Computed values

Cs3Cu2I5 [Pnma] | HSE06+D3 | cell volume per atom 39.8 Å3/atom [expt.: volume = 42.57 Å³/atom (diffraction)]
Ba2HgS5 [Pnma], at the r2SCAN+rVV10 geometry | G₀W₀@HSE06 | calculated lowest direct bandgap 3.52 eV
Fe2P [P-62m] | revPBE | a-axis lattice constant 5.835 angstrom | c lattice constant 3.444 angstrom [expt.: a = 5.864, c = 3.46 Å (C22 type, X-ray diffraction)]
Pb7Bi4Se13 [C2/m] | rVV10 | formation energy per atom -0.48 eV per atom
D03-ordered Fe3Al | BLYP | μ_spin(Fe) 2.41 μ_B [expt.: ordered moment = 2.14 μB (for Fe, Fe I site)]
Laves phase CsBi2 [Fd-3m] | MS2 | speed of sound for longitudinal waves 2.44 km/s | shear sound velocity 1.24 km/s | T_Debye 123 K [expt.: Debye temperature = 123 K (single crystal, calorimetric, low-temperature specific heat)]
rock-salt EuS | PBEsol | cell volume per atom 23.4 Å3/atom [expt.: volume = 26.58 Å³/atom (diffraction)]
α-Na2B4O7 | r2SCAN | E_coh 6.13 eV per atom